{"formula": "WSr2O4", "sg": "Fmmm, orthorhombic", "xc": "PBEsol", "volume [Å³ per atom]": 14.0}
{"formula": "(110)-oriented In2ZnLa3 surface", "sg": "P4/mmm, tetragonal", "case": "5.3 Å film", "xc": "r2SCAN+SOC", "calculated band gap [eV]": 0.00}
{"formula": "Nb5Si3", "sg": "Fmmm, orthorhombic", "case": "W_Nb (4-fold site), 1 in 20", "xc": "PBEsol", "lattice constant a [Å]": 9.227, "lattice constant b [Å]": 9.237, "lattice constant c [Å]": 11.81, "mean distance from the doped site to its 4 nearest neighbours [Å]": 2.540, "change in volume per atom [%]": -0.557}
{"formula": "Mg2GeSiO6", "sg": "P21/c, monoclinic", "xc": "rigid-ion Morse (force field)", "shear modulus (Hill average) [GPa]": 120.7, "Young's modulus (Hill average) [GPa]": 308.2, "Poisson's ratio (Hill average)": 0.276, "longitudinal speed of sound in a polycrystal [km/s]": 9.311, "transverse speed of sound in a polycrystal [km/s]": 5.176, "elastic Debye temperature [K]": 823.8}
{"formula": "(010)-oriented SnPb3S4 surface", "sg": "P21/m, monoclinic", "case": "4.1 Å film", "xc": "HSEsol", "ionization potential [eV]": 5.27}
{"formula": "SnHf2S4Se2", "sg": "P3m1, trigonal", "case": "neutral Se_S (site 4 of 4), 36-atom cell, from the pure elements", "xc": "GAM", "remark": "doubtful: it includes the strain energy of another functional's geometry", "defect formation energy [eV]": 0.54}
{"formula": "Zn2Cu7Y3", "sg": "C2/m, monoclinic", "xc": "r2SCAN+SOC", "density of states within about 0.4 eV of the Fermi level [states/eV per atom]": 0.540}
{"formula": "(100)-oriented Hf2ScSi2 surface", "sg": "P4/mbm, tetragonal", "case": "3.5 Å film", "xc": "HSE06", "remark": "doubtful: it includes the strain energy of another functional's geometry", "surface energy [J/m²]": 2.27}
{"formula": "Al2In4P3As3", "sg": "Pmm2, orthorhombic", "case": "neutral As_In (site 3 of 4), 24-atom cell, from the pure elements", "xc": "r2SCAN+D3(BJ)", "defect formation energy [eV]": 2.16}
{"formula": "BiSeI", "sg": "P21/m", "xc": "LAK", "calculated band gap [eV]": 1.82, "expt.": "BiSeI (Pnma): band gap = 1.29 eV (powder, diffuse reflectance)"}
{"formula": "RhLi3H4", "sg": "Cmcm, orthorhombic", "xc": "r2SCAN", "remark": "doubtful: two programs disagree under PBEsol", "lattice constant a [Å]": 3.762}
{"formula": "Pd9Sc2Te", "sg": "P4/mmm, tetragonal", "xc": "SevenNet-0 (machine-learned potential)", "elastic constant C44 [GPa]": 9.81, "Poisson's ratio (Hill average)": 0.429}
{"formula": "(110)-oriented FeRuZrSc surface", "sg": "F-43m, cubic", "case": "6.7 Å film", "xc": "r2SCAN", "net moment [μB per atom]": 0.43}
{"formula": "Sn3GeO5", "sg": "P21, monoclinic", "case": "neutral V_O (site 2 of 5), 36-atom cell, from the pure elements", "xc": "vdW-DF2", "defect formation energy [eV]": 3.09}
{"formula": "Al3FeBa", "sg": "Pm-3m, cubic", "xc": "r2SCAN+rVV10", "density of states within about 0.4 eV of the Fermi level [states/eV per atom]": 0.363}
{"formula": "(100)-oriented Au2CaSi2 surface", "sg": "I4/mmm, tetragonal", "case": "8.6 Å film", "xc": "TM", "density of states within about 0.2 eV of the Fermi level [states/eV per atom]": 0.329}
{"formula": "Zr3GeN", "sg": "Cmcm", "case": "Hf substituting for Zr (14-fold site), 1 in 18", "xc": "optB88-vdW", "density of states within about 0.4 eV of the Fermi level [states/eV per atom]": 0.484}
{"formula": "MoAl2Sr3O9", "sg": "P-3m1, trigonal", "case": "neutral Mo_Al, 45-atom cell", "xc": "PBEsol+DMFT", "largest lasting moment of a d shell in the paramagnet [μB]": 0.943, "largest instantaneous moment of a d shell [μB]": 1.806}
{"formula": "(100)-oriented Ni2CeP2 surface", "sg": "I4/mmm, tetragonal", "case": "5.8 Å film", "xc": "r2SCAN", "remark": "doubtful: it includes the strain energy of another functional's geometry", "surface energy [J/m²]": 1.62}
{"formula": "Sr2Au5Al5", "sg": "Pmmm", "case": "Ga substituting for Al (next to 3 Al and 5 Au), 1 in 10", "xc": "PET-OMat-S (machine-learned potential)", "substitution energy [eV]": 0.23}
{"formula": "Al3Au2RhHf3", "sg": "P-62m, hexagonal", "xc": "HSE06", "calculated band gap [eV]": 0.00}
{"formula": "ReW3SSe7", "sg": "P1, triclinic", "case": "vanadium substituting for W (next to 2 S and 4 Se), 1 in 6", "xc": "PET-OMAD-S (machine-learned potential)", "remark": "doubtful: it includes the strain energy of another functional's geometry", "substitution energy [eV]": -0.64}
{"formula": "CdSnSe2", "sg": "P-1", "case": "neutral H interstitial, 24-atom cell, from the pure elements", "xc": "rev-vdW-DF2", "remark": "doubtful: it includes the strain energy of another functional's geometry", "defect formation energy [eV]": 1.48}
{"formula": "InAl2Co3Ir3Hf3", "sg": "Imm2, orthorhombic", "xc": "r2SCAN", "energy of formation [eV per atom]": -0.76}
{"formula": "Mn4ZrTiSe8", "sg": "P-1", "xc": "r2SCAN", "net moment [μB per atom]": 1.43}
{"formula": "(110)-oriented RuCs2Cl6 surface", "sg": "Fm-3m, cubic", "case": "10.7 Å film", "xc": "AM05", "remark": "doubtful: it includes the strain energy of another functional's geometry", "surface energy [J/m²]": 0.13}
{"formula": "(010)-oriented SnPb4Se2Te3 surface", "sg": "Cm, monoclinic", "case": "6.7 Å film", "xc": "HSEsol", "electron affinity [eV]": 3.89}
{"formula": "NiV2O6", "sg": "Amm2", "xc": "r2SCAN", "energy of formation [eV per atom]": -2.13}
{"formula": "La2C2N4O", "sg": "C2/c, monoclinic", "case": "Sr_La, 1 in 8", "xc": "N12", "substitution energy [eV]": 3.14}
{"formula": "SrNbNO2", "sg": "Ima2", "case": "Ge substituting for N, 1 in 6", "xc": "r2SCAN", "lattice constant a [Å]": 8.021, "lattice constant b [Å]": 5.969, "lattice constant c [Å]": 5.972, "mean distance from the doped site to its nearest neighbour [Å]": 2.408, "change in volume per atom [%]": 6.080}
{"formula": "(10-11)-oriented NiCo surface", "sg": "R-3m, rhombohedral", "case": "8.5 Å film", "xc": "N12", "work function [eV]": 4.43}
{"formula": "BeCu2SiTe4", "sg": "I-42m", "case": "Se substituting for Te, 1 in 16", "xc": "r2SCAN", "lattice constant a [Å]": 5.787, "lattice constant c [Å]": 11.83, "mean distance from the doped site to its 4 nearest neighbours [Å]": 2.390, "change in volume per atom [%]": -1.387}